Calculated properties

crystal, space group, case, experiment, method, remark, result
orthorhombic MoGe2, -, "(001) surface plane, 8.5 Å film", -, rev-vdW-DF2, doubtful: it includes the strain energy of another functional's geometry, surface energy σ 2.4 J/m²
AlAgCl4, No. 12, "2D sheet, 1 layer", -, HSE06@PBE, -, valence band maximum below the vacuum level 7.6 eV
MgFeB4, P6/mmm, "(11-20) surface, 7.5 Å film", -, SevenNet-l3i5 (machine-learned potential), -, surface energy σ 1.6 J/m²
BaTeO3, No. 11, "(001) surface plane, 13.5 Å film", -, LDA, doubtful: it includes the strain energy of another functional's geometry, surface energy σ 0.3 J/m²
Co2NiSi6, P-3m1, -, -, LDA, -, lattice parameter a 3.754 Å; lattice constant c 9.145 Å
GeP, No. 12, "2D sheet, 2 layers", -, PBE+D3(BJ), -, cleaving energy 0.6 J/m²
cubic KBH4, No. 216, -, -, HSE06+D3(BJ), -, theoretical min. direct gap 7.724 eV
InCl, No. 63, "(001) surface plane, 13.4 Å film", -, WC, doubtful: it includes the strain energy of another functional's geometry, surface energy σ 0.2 J/m²
In3PAs2, Imm2, "(010) surface, 19.2 Å film", "bulk In3PAs2 (alloy, F-43m): band gap = 0.7 eV (0 K, transmission edge and photoluminescence)", PBEsol, -, theoretical energy band gap 0.5 eV
TeSe5, No. 1, "phosphorus at the selenium position (site 3 of 5), 1 in 25", -, PBEsol, "doubtful: the cells may differ in a second way, such as a distortion that only some of them made, so their differences needn't come from the stated change", average distance from the dopant site to its 2 nearest neighbors 2.400 Å
Sn2SiGeO8, No. 47, -, -, SCAN, -, formation energy from the elements -2.0 eV/atom
PbZrSr2O6, No. 225, -, -, PBE, -, theoretical energy band gap 2.7 eV